Computed values

Formula, Symmetry, System, Theory, Result, experimental value
PtNi3Si4, No. 26, biaxially strained by -1.5% in the (001) plane, PBE, lattice parameter a 3.359 Å; b 11.36 Å; lattice parameter c 5.379 Å; crystal density 7.826 g/cm³; average nearest-neighbour interatomic distance 2.309 Å; minimum first-shell distance around Pt 2.382 Å, -
TmCu2In, No. 225, -, PBEsol, lattice parameter a 6.528 Å; crystal density 9.810 g/cm³; average nearest-neighbour interatomic distance 2.827 Å, a = 6.539 Å (MnCu2Al type)
cubic aluminum arsenide, -, P = 1 GPa, PBEsol, lattice parameter a 5.656 Å; crystal density 3.741 g/cm³; average nearest-neighbour interatomic distance 2.449 Å; minimum first-shell distance around As 2.449 Å; largest As–ligand distance in the first coordination shell 2.449 Å; relative change in volume ΔV/V_0 -1.330 %, "AlAs (F-43m) at ambient pressure: a = 5.66 Å (298 K); AlAs (zincblende, F-43m) at ambient pressure: density = 3.76 g/cm³ (calculated from lattice parameter)"
NbWO4, No. 65, biaxially strained by +2.4% in the (001) plane, PBE, lattice parameter a 7.206 Å; b 7.271 Å; lattice parameter c 2.754 Å; crystal density 7.843 g/cm³; average nearest-neighbour interatomic distance 2.041 Å; minimum first-shell distance around W 2.006 Å, -
V6Co16Ge7, No. 225, -, PBE, lattice parameter a 11.18 Å, -
Zr2V3N5, No. 166, -0.75% [0001] uniaxial strain, PBE, lattice parameter a 3.080 Å; lattice parameter c 36.73 Å; crystal density 6.692 g/cm³; average nearest-neighbour interatomic distance 2.142 Å; minimum first-shell distance around V 2.096 Å; largest V–ligand distance in the first coordination shell 2.115 Å, -
LaFeSn2, No. 63, -, PBE, lattice parameter a 4.589 Å; b 17.52 Å; lattice parameter c 9.683 Å, -
Fe3Co2Ni, No. 65, biaxially strained by +0.75% in the (010) plane, PBE, lattice parameter a 3.937 Å; b 11.65 Å; lattice parameter c 3.027 Å; crystal density 8.229 g/cm³; average nearest-neighbour interatomic distance 2.457 Å; minimum first-shell distance around Co 2.443 Å, -
ZrTi3Si4, Pm, -, r²SCAN, lattice parameter a 5.085 Å; b 3.675 Å; lattice parameter c 6.653 Å; crystal density 4.637 g/cm³; average nearest-neighbour interatomic distance 2.507 Å; angle between the a and c axes of the conventional cell 90.64 °, -
titanium aluminide, No. 187, -, PBE, lattice parameter a 2.880 Å; lattice parameter c 4.647 Å; crystal density 3.722 g/cm³; average nearest-neighbour interatomic distance 2.857 Å; shortest interatomic distance involving Al 2.857 Å, TiAl (P4/mmm): density = 3.91 g/cm³
NiHg4, Im-3m, -, PBEsol, lattice parameter a 6.033 Å; crystal density 13.02 g/cm³; average nearest-neighbour interatomic distance 2.612 Å, a = 6.016 Å (bcc)
orthorhombic lanthanum indate, -, -0.75% [010] uniaxial strain, PBE, lattice parameter a 6.026 Å; b 8.284 Å; lattice parameter c 5.782 Å; crystal density 6.944 g/cm³; average nearest-neighbour interatomic distance 2.232 Å; minimum first-shell distance around O 2.191 Å, "LaInO3 (Pnma): a = 5.938, b = 8.214, c = 5.723 Å (295 K, X-ray diffraction, on the paper's own axes)"
Sc2InAl3N6, No. 8, -, r²SCAN, lattice parameter a 10.11 Å; b 3.047 Å; lattice parameter c 8.762 Å; crystal density 5.030 g/cm³; average nearest-neighbour interatomic distance 2.072 Å; angle between the a and c axes of the conventional cell 115.2 °, -
Ag6TeSe5, P3m1, -1.5% uniaxial strain along [0001], PBEsol, lattice parameter a 4.316 Å; lattice parameter c 18.40 Å; crystal density 6.541 g/cm³; average nearest-neighbour interatomic distance 2.531 Å; minimum first-shell distance around Ag 2.546 Å; largest Ag–ligand distance in the first coordination shell 2.696 Å, -
Li8VO6, R-3, -, PBE, lattice parameter a 5.368 Å; lattice parameter c 14.97 Å; crystal density 2.700 g/cm³; average nearest-neighbour interatomic distance 1.927 Å; minimum first-shell distance around Li 1.889 Å; largest Li–ligand distance in the first coordination shell 2.493 Å, -
Ca2YMn3O8, No. 123, -, PBE+U, lattice parameter a 3.848 Å; lattice parameter c 11.77 Å, -
VNbO4, No. 113, biaxially strained by -2.4% in the (110) plane, PBEsol, lattice parameter a 4.646 Å; lattice parameter c 5.754 Å; crystal density 5.561 g/cm³; average nearest-neighbour interatomic distance 1.932 Å; minimum first-shell distance around Nb 1.940 Å; largest Nb–ligand distance in the first coordination shell 2.042 Å, -
FeNiAl12, No. 38, -, PBE, lattice parameter a 8.771 Å; b 7.492 Å; lattice parameter c 6.486 Å, -
Nd2Cr4Si5, Ibam, -, PBE, lattice parameter a 7.924 Å; b 16.93 Å; lattice parameter c 5.130 Å, -
WReS4, No. 187, -, PBE+D3(BJ), lattice parameter a 3.147 Å; lattice parameter c 12.01 Å; crystal density 8.038 g/cm³; average nearest-neighbour interatomic distance 2.403 Å, -
Pb5C4Ge, No. 160, -, LDA, lattice parameter a 3.795 Å; lattice parameter c 48.61 Å; crystal density 9.503 g/cm³; average nearest-neighbour interatomic distance 2.313 Å; minimum first-shell distance around C 2.246 Å; largest C–ligand distance in the first coordination shell 2.316 Å, -
ordered Hf0.5Ti1.5NbN3, No. 156, P = 6 GPa, PBEsol, lattice parameter a 3.024 Å; lattice parameter c 14.97 Å; crystal density 8.292 g/cm³; average nearest-neighbour interatomic distance 2.134 Å; minimum first-shell distance around Hf 2.179 Å; largest Hf–ligand distance in the first coordination shell 2.192 Å, -
MgCoO2, No. 26, biaxially strained by -0.75% in the (001) plane, PBEsol, lattice parameter a 3.213 Å; b 5.510 Å; lattice parameter c 5.189 Å; crystal density 4.167 g/cm³; average nearest-neighbour interatomic distance 1.945 Å; minimum first-shell distance around O 1.941 Å, -
hexagonal close-packed rhenium, -, biaxially strained by +1.5% in the (0001) plane, PBEsol, lattice parameter a 2.792 Å; lattice parameter c 4.393 Å; crystal density 20.85 g/cm³; average nearest-neighbour interatomic distance 2.725 Å; minimum first-shell distance around Re 2.725 Å; largest Re–ligand distance in the first coordination shell 2.792 Å, "unstrained Re (hcp, P63/mmc): density = 21.02 g/cm³ (293 K); unstrained Re (hexagonal close-packed, P63/mmc): a = 2.758, c = 4.454 Å"